Calculated properties

Q: What does HSE06@PBE give for a 2D sheet of rhombohedral GeSe (number of layers: 2) (remark: doubtful)?
A: The conduction band minimum below the vacuum level is 3.3 eV.
Experiment gives GeSe (Pnma) an electron affinity of 4.27 eV (ionisation energy less the band gap).

Q: What does rev-vdW-DF2 give for a 2D sheet of alpha-SnSe (Pnma, #62) (1 ML)?
A: The conduction band minimum below the vacuum level is 3.6 eV.
Measurements on SnSe (orthorhombic (GeS-type, Pnma)) find an electron affinity of 4.03 eV ((100) face, photoemission plus optical absorption).

Q: What does GGA-PBE give for the (010) monoclinic In3GaP2As2 surface (Cm, #8) (6.2-Å-thick slab)?
A: The conduction band minimum below the vacuum level is 4.7 eV.

Task: estimate the LDA result for the (010) monoclinic ordered GaP0.25As0.75 surface (Cm, #8) (10.1-Å-thick slab).
Answer: conduction band minimum below the vacuum level 4.3 eV

Task: estimate the GGA-PBE result for the (11-20) trigonal Mg3P2 surface (P-3m1, #164) (12.4-Å-thick slab).
Answer: conduction band minimum below the vacuum level 3.3 eV

Task: estimate the HSE03 result for the (11-20) surface of In2AlSb2As (P3m1) (4.4 Å film).
Answer: conduction band minimum below the vacuum level 3.5 eV

Task: estimate the WC result for the (11-20) monoclinic ordered In0.6Ga0.4As surface (Cm, #8) (4.2-Å-thick slab).
Answer: conduction band minimum below the vacuum level 3.5 eV

Task: estimate the GGA-PBE result for the (010) surface of InGaAsSb (Pmm2) (15.4 Å film).
Answer: conduction band minimum below the vacuum level 4.3 eV

Q: What does revPBE give for the (001) monoclinic Cd2P3I surface (C2/c, #15) (7.4-Å-thick slab) (remark: doubtful: a missing or small moment may come from starting with too little spin, or none)?
A: The conduction band minimum below the vacuum level is 4.5 eV.

Q: What does LDA give for the (010) monoclinic Cd3ZnS2Se2 surface (Cm, #8) (10.4-Å-thick slab)?
A: The conduction band minimum below the vacuum level is 4.6 eV.

Q: What does GGA-PBEsol give for the (100) tetragonal Mg3H2Cl4 surface (I4/mmm, #139) (7.3-Å-thick slab)?
A: The conduction band minimum below the vacuum level is 3.0 eV.

Q: What does RPBE give for the (001) tetragonal BiAsO4 surface (I41/a, #88) (5.9-Å-thick slab)?
A: The conduction band minimum below the vacuum level is 4.6 eV.

Q: What does HSE06@PBE give for the (110) zinc-blende GaN surface (F-43m, #216) (9.5-Å-thick slab)?
A: The conduction band minimum below the vacuum level is 3.8 eV.
Experimentally, GaN (P63mc) has an electron affinity of 4.11 eV.

Task: estimate the LDA result for the (100) surface of GaAlN2 (Pmn21) (4.8 Å film).
Answer: conduction band minimum below the vacuum level 4.2 eV

Task: estimate the HSE result for the (010) monoclinic Al4PAsSb2 surface (Cm, #8) (10.4-Å-thick slab).
Answer: conduction band minimum below the vacuum level 4.3 eV

Task: estimate the GGA-PBE result for the (100) surface of Ga2Al3Sb5 (C2) (9.7 Å film).
Answer: conduction band minimum below the vacuum level 4.0 eV